First-principles data

## orthorhombic ordered Hf0.25Ti0.75O2 (Immm)
GW (G₀W₀@PBE) results
computed VBM–CBM gap: 3.40 eV

## CsRbCu2Hf2N4 (I-42m)
revTPSS results
remark: doubtful: it includes the strain energy of another functional's geometry
excess enthalpy over a mechanical mixture of P-4m2 RbCuHfN2 and P-4m2 CsCuHfN2: 2.264 meV per atom

## trigonal zinc silicon nitride (P3m1), (11-20) surface, slab thickness = 9.2 Å
PBE0@PBE results
computed VBM–CBM gap: 3.18 eV

## rhombohedral BiSbSe3 (R3m), two-dimensional crystal, 1L nanosheet
optB86b-vdW results
remark: doubtful: it includes the strain energy of another functional's geometry
cleavage energy E_cl: 0.37 J/m^2

## trigonal MoSi3C4 (P3m1), neutral Mo monovacancy (V_{Mo}), 32-atom simulation cell
rev-vdW-DF2 results
remark: doubtful: the average over energy may be far from the value at the Fermi level itself, and can even change the other way
N(E) within ~0.4 eV of E_F: 0.228 states/eV per atom

## tetragonal Ti2MnCo (P4/mmm), (110) surface, slab thickness = 6.3 Å
MACE-MPA-0 (machine-learned potential) results
surface energy γ: 2.29 J/m^2

## hexagonal potassium arsenide (P63/mmc), As-site Se (Se_{As}), 1 in every 6 substituted
DFT-PBEsol results
remark: doubtful: the moment doesn't fit the electron count, so bands are partly filled on this k-mesh
computed HOMO-LUMO gap: 0.000 eV

## trigonal ordered WSSe0.5Te0.5 (P3m1)
DFT (LDA) results
computed largest spacing between adjacent energy levels near the Fermi level: 0.548 eV
computed HOMO-LUMO gap: 0.548 eV

## rhombohedral ordered Cd0.2Hg0.2Zn0.6S (R3m), (11-20) surface, slab thickness = 7.8 Å
DFT-PBE results
E_vac − E_CBM: 4.17 eV

## rhombohedral tricalcium silicate (R3m), O-site N (N_{O}) (site 6 of 9), 1 in every 15 substituted
DFT-r2SCAN results
energy of substitution: 5.77 eV

## rhombohedral Hf2CO (R-3m)
DFT-PBEsol results
formation energy per atom: -1.89 eV per atom

## 1T-platinum diselenide, neutral Pt monovacancy (V_{Pt}), (0001) biaxial strain ε = -1.5%, 27-atom cell, Pt-rich limit
PBE+D3(BJ) results
defect formation energy: 2.52 eV

## monoclinic VSnSe4 (P2/m), two-dimensional crystal, 2 monolayers
PBE+D3(BJ) results
cleavage energy E_cl: 0.48 J/m^2

## In3Ga3Se2Te4 (Cm), sheet, 1 layer
HSE06@PBE results
computed smallest valence-to-conduction band gap at the same k-point: 2.077 eV

## rhombohedral ordered ZnS0.5Se0.5 (R3m), Se-site As (As_{Se}), 1 in every 7 substituted
PBE+D3(BJ) results
computed largest spacing between adjacent energy levels near the Fermi level: 1.322 eV
computed HOMO-LUMO gap: 0.000 eV

## titanium nitride, (110) surface, slab thickness = 8.9 Å
DFT-PBE results
workfunction: 3.06 eV
experiment: TiN (Fm-3m): work function = 4.7 eV

## monoclinic Ni3Al4 (C2/m)
RPBE results
N(E) within ~0.2 eV of E_F: 0.260 states/eV per atom

## monoclinic NaSb (P21/c), neutral Sb monovacancy (V_{Sb}) (site 2 of 2), 32-atom simulation cell
DFT-PBEsol results
computed largest spacing between adjacent energy levels near the Fermi level: 0.263 eV
computed HOMO-LUMO gap: 0.000 eV
experiment: undoped NaSb (monoclinic, P21/c): band gap = 0.8 eV (approximate)

## orthorhombic Co2PdPt3Ni2 (Amm2)
rVV10 results
magnetic moment per atom: 0.81 μB/atom

## trigonal ordered Cd0.25Hg0.25Zn0.5S (P3m1), neutral Cd on the Zn site (Cd_{Zn}) (site 1 of 2), +2.4% biaxial strain in the (0001) plane, 32-atom supercell
DFT-PBEsol results
average nearest-neighbor outward relaxation at the defect site: 0.137 Å
largest displacement of a host atom: 0.156 Å

## C11b Ti2Pd
DFT-PBEsol results
average volume per atom: 15.6 Å³ per atom
experiment: volume = 16.00 Å³/atom (diffraction)

## Ba2ZnGe2O7 (P-421m)
DFT-r2SCAN results
lattice parameter a: 8.373 Å
c: 5.572 Å

## orthorhombic Al3As2Sb (Imm2), (010) surface, slab thickness = 6.2 Å
HSEsol results
remark: doubtful: the gap is so narrow that the bands may be crossed or inverted
computed smallest valence-to-conduction band gap at the same k-point: 1.209 eV

## WC-type NbN (P-6m2), (11-20) surface, 7.3 Å film
PBE+SOC results
remark: doubtful: it includes the strain energy of another functional's geometry
surface energy γ: 3.02 J/m^2